Computed values

When Cd2ZnSe3 in P3m1 is calculated with Stillinger-Weber (force field), the Voigt–Reuss–Hill shear modulus is 30.11 GPa, the polycrystalline Young's modulus (Hill) is 77.00 GPa, the elastic constant C11 is 107.9 GPa, the elastic constant C12 is 39.79 GPa, the elastic constant C13 is 32.85 GPa and the elastic constant C33 is 96.35 GPa.

We ran PBEsol on Li2ScTaIr4 in R-3m (remark: doubtful: it includes the strain energy of another functional's geometry) and found that its E_f is -0.47 eV per atom.

We ran PBEsol on PbGeSSe in Pmc21 (under biaxial strain of -0.5% in the (010) plane) (remark: doubtful) and found that its effective mass of electrons is 0.22 m0.

When K2AgFeF6 in Fm-3m (under uniaxial strain of +2% in the [111] direction) is calculated with PBE+U (remark: not the ground state), the net spin moment is 0.50 μ_B/atom.

We ran LDA on dilithium cuprate in C2/c (ε = -1.5% along [100], all other strain components zero) and found that its DOS within ~0.2 eV of EF is 0.562 states/eV per atom and its E(ε) − E(0) is 1.415 meV/atom.

When NaBiTiSnO6 in R3 (under uniaxial strain of -2% in the [11-20] direction) is calculated with PBEsol, the c lattice constant is 13.95 Å, the crystallographic density Dx is 6.752 g/cm^3, the mean nearest-neighbour (NN) spacing is 2.042 Å, the minimum first-shell coordination distance d_min of Sn is 2.020 Å, the longest Sn bond length in the first coordination shell is 2.130 Å and the mean ε_trans is 0.717 %.

We ran MACE-MPA-0 (machine-learned potential) on CoCu3 in R-3m (remark: without LO-TO splitting) and found that its top zone-centre optical mode is 238 cm⁻¹.

When BAlAsN in P3m1 is calculated with PET-OMat-S (machine-learned potential), the E_f is -0.56 eV per atom.

We ran PBE on NbTi3Si2Ge2 in Pmmm (remark: doubtful: it includes the strain energy of another functional's geometry) and found that its E_f is -0.42 eV per atom.

When hexagonal-diamond germanium in P63/mmc (under uniaxial strain of -1% in the [11-20] direction) is calculated with PBEsol, the lattice parameter a is 4.004 Å, the c lattice constant is 6.616 Å, the crystallographic density Dx is 5.285 g/cm^3, the mean nearest-neighbour (NN) spacing is 2.449 Å, the minimum first-shell coordination distance d_min of Ge is 2.449 Å and the longest Ge bond length in the first coordination shell is 2.472 Å. As measured, Ge (P63/mmc) has a = 3.986, c = 6.577 Å (nanostructure, synchrotron X-ray diffraction). As measured, unstrained Ge (Fd-3m) has a density of 5.323 g/cm³ (at STP).

We ran AM05 on stannic oxide in P3221 and found that its B0 is 13 GPa. In experiments on SnO2 (rutile, P42/mnm), the bulk modulus is 218 GPa (K' assumed 7).

When a freestanding sheet of InSbSeTe2 (using the BiSbSeTe2 cell parameters) is calculated with r²SCAN, the mean nearest-neighbour (NN) spacing is 2.947 Å, the vertical height h between the lowest and highest atoms is 6.693 Å and the average of the 6 shortest interatomic distances from the In site is 2.946 Å.

When Mn2S3 in R-3c is calculated with LDA (VWN), the net spin moment is 0.00 μ_B/atom.

We ran PBEsol on sodium iron trifluoride in Cmcm (spin-paired calculation) and found that its volume per atom is 10.5 A^3/atom. In the lab, NaFeF3 (Cmcm) shows a volume of 11.95 Å³/atom (300 K, diffraction).

We ran r²SCAN on VWN2 in Imm2 (-1% uniaxial strain along [100]) and found that its volume per atom is 9.4 A^3/atom.

When TaMo2ReS8 in Pmm2 (+1% biaxial strain in the (010) plane) is calculated with LDA (remark: doubtful), the effective mass of electrons is 0.67 m0.

We ran AM05 on indium gallium zinc oxide in R3m (under uniaxial strain of +0.75% in the [1-100] direction) and found that its calculated energy gap is 1.15 eV. In experiments on unstrained InGaZnO4 (phase not stated), the band gap is 3.4 eV.

We ran PBEsol on cubic perovskite caesium cadmium fluoride in Pm-3m (+2% (001) biaxial strain, out-of-plane dimension fixed) (remark: without LO-TO splitting) and found that its top zone-centre optical mode is 374 cm⁻¹.

When ordered Sn0.375Ge0.625 in Cm is calculated with PBEsol, the DOS within ~0.2 eV of EF is 0.109 states/eV per atom.

We ran PBEsol on NbZrSi2O8 in I-4m2 (-3% biaxial strain in the (110) plane) and found that its ε⊥ (normal to the (110) plane) is 3.989 %.

When hafnium germanate in Cmmm is calculated with PBEsol, the harmonic mean of the directional hole effective masses is 1.632 m0, the Voigt–Reuss–Hill shear modulus is 115.8 GPa, the polycrystalline Young's modulus (Hill) is 297.1 GPa, the ν_VRH is 0.283 and the polycrystalline longitudinal elastic wave velocity vl is 6.921 km s⁻¹.

We ran PBEsol on Li4YTaO6 in C2 (under uniaxial strain of +1.6% in the [100] direction) and found that its harmonic mean of the directional hole effective masses is 1.652 m0, its E(ε) − E(0) is 0.590 meV/atom and its σ_uniaxial (tensile > 0) is 1.412 GPa.

When a freestanding sheet of ordered ZnCl0.5Br1.5 is calculated with PBE, the ionization potential (IP) is 7.07 eV.

We ran PBE on TmCr4Al8 in I4/mmm and found that its E_f is -0.21 eV per atom.

When ScTiN2 in Pmmn (+2% uniaxial strain along [010], other dimensions held) is calculated with LDA, the calculated energy gap is 0.00 eV.

When α-zirconium in P63/mmc is calculated with r²SCAN, the volume per atom is 23.4 A^3/atom. Measurements on it find a volume of 23.28 Å³/atom (diffraction).

We ran PBE on TaNbC in P-3m1 (-0.75% biaxial strain in the (11-20) plane) (remark: without LO-TO splitting) and found that its top zone-centre optical mode is 647 cm⁻¹.

We ran HSE06@PBE on a freestanding sheet of ordered W0.5Mo0.5S2 (uniaxial strain of +1% in the sheet plane, transverse to the shortest primitive vector) and found that its CBM depth below vacuum is 3.82 eV.

We ran PBEsol on NaLaSn2O6 in Amm2 (remark: doubtful) and found that its harmonic mean of the directional hole effective masses is 1.950 m0.

We ran PBEsol on CdMnSeTe in R3m (under uniaxial strain of +2% in the [0001] direction) (remark: not the ground state) and found that its maximum atom-resolved spin moment is 4.247 μ_B, its E(ε) − E(0) is 1.725 meV/atom and its σ_uniaxial (tensile > 0) is 0.994 GPa.

We ran PBEsol on AlYO3 in P3m1 (external pressure of 2 GPa) and found that its lattice parameter a is 3.312 Å, its c lattice constant is 6.073 Å, its crystallographic density Dx is 4.716 g/cm^3, its mean nearest-neighbour (NN) spacing is 1.967 Å, its minimum first-shell coordination distance d_min of Y is 2.173 Å and its longest Y bond length in the first coordination shell is 2.266 Å. When AlYO3 (Pnma) at ambient pressure is measured, the density is 5.37 g/cm³ (298 K, Ce-activated).

We ran PBE on Zn2Ge2AsP3 in C2 (external pressure of 6 GPa) and found that its volume per atom is 19.7 A^3/atom.